{"compound": "Be2SiO4", "space_group": "#82", "method": "HSE", "mean atomic volume [Å³ per atom]": 8.5, "experiment": "Be2SiO4 (R-3): volume = 8.85 Å³/atom (diffraction)"}
{"compound": "cubic Laves phase LaMg2", "method": "GGA-PBE", "modulus of rigidity (G) [GPa]": 19, "Young's modulus E [GPa]": 49}